First-principles data

compound & space group & case & functional & V/N [Å³ per atom] & observed \\
\hline
cubic cadmium sulfide & #216 & +1% uniaxial strain along [110] & Stillinger-Weber (force field) & 25 & unstrained CdS (F-43m): volume 24.81 Å³/atom (diffraction) \\
CuS$_{4}$V$_{2}$ & #44 & at 20 GPa & HSE & 14 & - \\
CdPb$_{2}$SnTe$_{4}$ & #99 & -1.6% biaxial strain in the (110) plane & optPBE-vdW & 33 & - \\
S$_{4}$SnTe & #12 & - & r²SCAN+D3(BJ) & 24 & - \\
MgZn2O3 & Pmn21 & - & GGA-PBEsol & 12 & - \\
MoS$_{2}$Se$_{2}$Sn & #187 & - & vdW-DF3-opt2 & 21 & - \\
KCdSbBrF5 & P1 & - & GGA-PBEsol & 22 & - \\
Cu$_{2}$Pb$_{3}$Se$_{2}$Te$_{3}$ & #160 & - & SevenNet-l3i5 (machine-learned potential) & 27 & - \\
CuLaO$_{2}$ & #194 & -0.5% biaxial strain in the (0001) plane & AM05 & 18 & unstrained CuLaO2 (R-3m): volume 18.10 Å³/atom (diffraction) \\
CdI$_{4}$Na$_{2}$ & #121 & - & r²SCAN & 46 & - \\
As$_{3}$Ga$_{3}$InP & #6 & - & r²SCAN+rVV10 & 23 & - \\
GeSbSe$_{3}$ & #148 & +0.5% uniaxial strain along [1-100] & r²SCAN+D3(BJ) & 27 & - \\